First-principles data

crystal & space group & case & functional & remark & result & measured \\
\hline
anatase titanium dioxide & - & shear strain of +1.5% between the [001] and [100] directions & r2SCAN+D3(BJ)-ATM & - & mean high-frequency relative permittivity 6.010; direction-averaged n(0) 2.451 & unstrained TiO2 (anatase, I41/amd): electronic permittivity = 6.25 (at 600 nm), refractive index = 2.6 (at 589 nm, single value) \\
TiSnS4 & I-4 & - & PBEsol & doubtful & mean high-frequency relative permittivity 7.308; average lattice thermal conductivity at 300 K 1.030 W/m·K; c-axis κ$_{lat}$ at 300 K 1.431 W/m·K; mean κ$_{lat}$ of the monoisotopic crystal at T = 300 K 1.033 W/m·K; direction-averaged n(0) 2.703 & - \\
ordered In$_{0.5}$Ga$_{0.5}$S & P2$_1$/m & - & r2SCAN & - & mean high-frequency relative permittivity 6.520; direction-averaged n(0) 2.554 & - \\
KRbLi2Te2 & P4mm & - & r2SCAN+D4 & - & mean high-frequency relative permittivity 4.107; direction-averaged n(0) 2.027; Δn (n$_e$ − n$_o$) -0.069 & - \\
cesium selenide & Fdd2 & - & r2SCAN & - & mean high-frequency relative permittivity 3.533; direction-averaged n(0) 1.880 & - \\
ScHgRbF$_6$ & P312 & - & SOGGA & - & mean high-frequency relative permittivity 2.259; direction-averaged n(0) 1.503; Δn (n$_e$ − n$_o$) -0.125 & - \\
ordered RbSbS$_{0.5}$Te$_{1.5}$ & P1 & - & PBEsol & doubtful & mean high-frequency relative permittivity 8.518; direction-averaged n(0) 2.919 & - \\
PdCs$_2$F$_6$ & P$\bar{3}$m1 & - & HLE16 & - & mean high-frequency relative permittivity 2.294; direction-averaged n(0) 1.514; Δn (n$_e$ − n$_o$) -0.034 & - \\
Cs$_2$AsNO$_6$ & Pmm2 & - & PBEsol & - & mean high-frequency relative permittivity 2.720; direction-averaged n(0) 1.649 & - \\
BaNa$_2$SiTe$_4$ & I$\bar{4}$2m & lattice parameters set to Na$_2$BaSiSe$_4$ values & PBEsol & doubtful & mean high-frequency relative permittivity 7.720; direction-averaged n(0) 2.779 & - \\
α-zinc diphosphide & P4$_3$2$_1$2 & shear strain of +4.5% between the [001] and [100] directions & r2SCAN+D3(BJ) & - & mean high-frequency relative permittivity 9.059; direction-averaged n(0) 3.010 & unstrained ZnP2 (P41212): refractive index = 3.115 (single crystal, at 632.8 nm, along c, 293 K) \\
ordered KNaS$_{0.5}$Se$_{0.5}$ & P4mm & - & r2SCAN & - & mean high-frequency relative permittivity 3.390; direction-averaged n(0) 1.841; Δn (n$_e$ − n$_o$) 0.000 & - \\